Simulation summary

Q: What does DFT (LDA) give for silicon diselenide (SiSe2) in No. 15?
A: The theoretical largest spacing between adjacent energy levels near the Fermi level is 1.459 eV and the theoretical ε(lowest unoccupied) − ε(highest occupied) is 1.459 eV.
In experiments on SiSe2 (phase not stated), the band gap is 2.4 eV.

Q: What does DFT-HSE06 give for a (11-20)-oriented Pb2STe surface in No. 166 (slab thickness = 4.4 Å)?
A: The theoretical band gap is 2.10 eV.

Q: What does DFT-PBEsol give for O-site N in cubic strontium titanate in No. 221 (x_N = 8.33%)?
A: The unit-cell edge length a is 3.901 Å, the doped-site bond distance d_avg, averaged over the 2 nearest neighbours is 1.952 Å and the relative change in volume per atom is 1.071 %.

Task: estimate the r2SCAN+rVV10 result for a (110)-oriented Ge2HfSi2Ti surface in No. 22 (slab thickness = 10.7 Å).
Answer: workfunction 4.13 eV

Task: estimate the PET-OMat-S (machine-learned potential) result for a neutral interstitial Li atom in Al2GaInO6 in No. 146 (40-atom cell, chemical potentials of the pure elements).
Answer: energy of formation 0.24 eV

Task: estimate the DFT-PBE result for a (100)-oriented Pb4S5Sn surface in No. 139 (slab thickness = 8.5 Å).
Answer: average nearest-neighbor distance ⟨dNN⟩ 2.737 Å, slab thickness between the outermost nuclei 6.608 Å and minimum nearest-neighbour distance 2.672 Å

Q: What does DFT-PBE give for C2NbSi in No. 156?
A: The density of states within about 0.4 eV of the Fermi energy is 0.293 states/eV per atom.

Q: What does optB88-vdW give for a neutral S vacancy (next to 3 Nb) in HfNbS4 in No. 164 (24-atom supercell)?
A: The density of states within about 0.4 eV of the Fermi energy is 0.312 states/eV per atom.

Task: estimate the vdW-DF-cx result for a (110)-oriented CsCl-type BeNi surface (slab thickness = 7.3 Å) (remark: doubtful: it includes the strain energy of another functional's geometry).
Answer: γ_surf 3.04 J m⁻²

Q: What does DFT-PBEsol give for the (110) surface of NiO2 in I4/m (13.3 Å film)?
A: The γ_surf is 0.79 J m⁻².

Q: What does AM05 give for the (110) surface of CoAuCuIn in F-43m (4.3 Å film)?
A: The γ_surf is 1.42 J m⁻².

Task: estimate the DFT-r2SCAN result for O-site P (next to 2 Ti) in O6TiY3 in No. 189 (x_P = 5.56%).
Answer: density of states within about 0.4 eV of the Fermi energy 0.294 states/eV per atom, spin polarization near EF 59.28 %, total magnetization of the cell 1.793 Bohr magnetons and max. atomic spin moment ms 0.516 Bohr magnetons

Task: estimate the DFT (LDA) result for CoIr4NiPt2Si8 in No. 8.
Answer: density of states within about 0.4 eV of the Fermi energy 0.226 states/eV per atom and excess enthalpy over a mechanical mixture of Pm Ir2PtNiSi4 and Pm Ir2PtCoSi4 -8.989 meV per atom

Task: estimate the DFT-PBE result for BaCaHfO6Sn in No. 82 (remark: doubtful).
Answer: harmonic average of the effective mass of holes over crystal directions 1.607 m₀

Task: estimate the DFT-PBE result for HfNZr in No. 31.
Answer: density of states within about 0.4 eV of the Fermi energy 0.469 states/eV per atom

Q: What does DFT-PBEsol give for a (010)-oriented CoFeNi surface in No. 44 (slab thickness = 5.3 Å)?
A: The net magnetic moment μ is 1.74 μB per atom.

Q: What does SevenNet-0 (machine-learned potential) give for a (010)-oriented Al2CoPt surface in No. 26 (slab thickness = 10.3 Å)?
A: The γ_surf is 1.36 J m⁻².

Task: estimate the DFT-PBEsol result for a (100)-oriented CoFe2Mn2 surface in No. 12 (slab thickness = 5.7 Å).
Answer: net magnetic moment μ 2.50 μB per atom

Q: What does DFT-PBE give for Na3AgC2O6 in P-6m2?
A: The volume per atom is 13.0 Å^3/atom.

Q: What does PBEsol+D3(BJ) give for a (0001) slab of titanium(III) oxide (Ti2O3) in No. 167 (slab thickness = 9.2 Å)?
A: The γ_surf is 2.44 J m⁻².

Task: estimate the DFT-HSE06 result for titanium dioxide (TiO2) in No. 180.
Answer: theoretical largest spacing between adjacent energy levels near the Fermi level 5.048 eV and theoretical ε(lowest unoccupied) − ε(highest occupied) 5.048 eV
Experimentally, TiO2 (phase not stated) has a band gap of 3.2 eV.

Task: estimate the DFT-PBEsol result for C3NbV2 in No. 71.
Answer: density of states within about 0.4 eV of the Fermi energy 0.524 states/eV per atom, Drude ħω_p (rms average over x, y and z) 5.916 eV, orientationally averaged ρλ figure of merit 7.236 10⁻¹⁶ Ω m² and excess enthalpy over a mechanical mixture of Fm-3m NbC and Fm-3m VC 58.35 meV per atom

Task: estimate the DFT-HSE06 result for a (111) slab of cuprite (cuprous oxide) (slab thickness = 10.0 Å).
Answer: valence band maximum below the vacuum level 5.73 eV
Experiment gives it an ionisation energy of 5.62 eV (cuprite, simple cubic, (111) face, 300 K, photoemission with 6 eV laser light).

Task: estimate the DFT-PBEsol result for a neutral Si vacancy (site 1 of 4) in Si4TiZr in No. 38 (30-atom supercell).
Answer: density of states within about 0.4 eV of the Fermi energy 0.294 states/eV per atom

Q: What does DFT-PBEsol give for SmO in Fm-3m?
A: The max. atomic spin moment ms is 5.479 Bohr magnetons.

Task: estimate the DFT-PBEsol result for a (101)-oriented L10 iron platinum surface (slab thickness = 17.5 Å).
Answer: density of states within about 0.2 eV of the Fermi energy 0.772 states/eV per atom, spin polarization near EF -46.99 % and max. atomic spin moment ms 2.970 Bohr magnetons

Q: What does DFT (LDA) give for the (100) surface of Au4O3S3 in C2 (17.1 Å film)?
A: The EA is 5.82 eV.

Task: estimate the DFT-PBE result for rocksalt magnesium selenide in No. 225.
Answer: highest Γ-point phonon frequency of the simulation cell 207.9 cm-1

Q: What does DFT-PBEsol give for Si-site In in GeSiTi2 in No. 47 (substitution level 1/8)?
A: The unit-cell edge length a is 3.661 Å, the b lattice parameter is 3.792 Å, the c-axis length is 4.354 Å, the doped-site bond distance d_avg, averaged over the 12 nearest neighbours is 2.850 Å and the relative change in volume per atom is 1.770 %.

Q: What does DFT-PBE give for neutral interstitial H in goethite (FeHO2) in No. 62 (32-atom supercell) (remark: doubtful: the moment doesn't fit the electron count, so bands are partly filled on this k-mesh)?
A: The total magnetization of the cell is 0.685 Bohr magnetons and the max. atomic spin moment ms is 3.763 Bohr magnetons.

Q: What does DFT-PBE give for a (110)-oriented ClCsFRb surface in No. 99 (slab thickness = 9.5 Å)?
A: The valence band maximum below the vacuum level is 5.64 eV.

Q: What does PET-OMat-S (machine-learned potential) give for a neutral Se vacancy (next to 3 Cr) in CrMoS2Se2 in No. 156 (24-atom cell, chemical potentials of the pure elements) (remark: doubtful: it includes the strain energy of another functional's geometry)?
A: The energy of formation is 1.58 eV.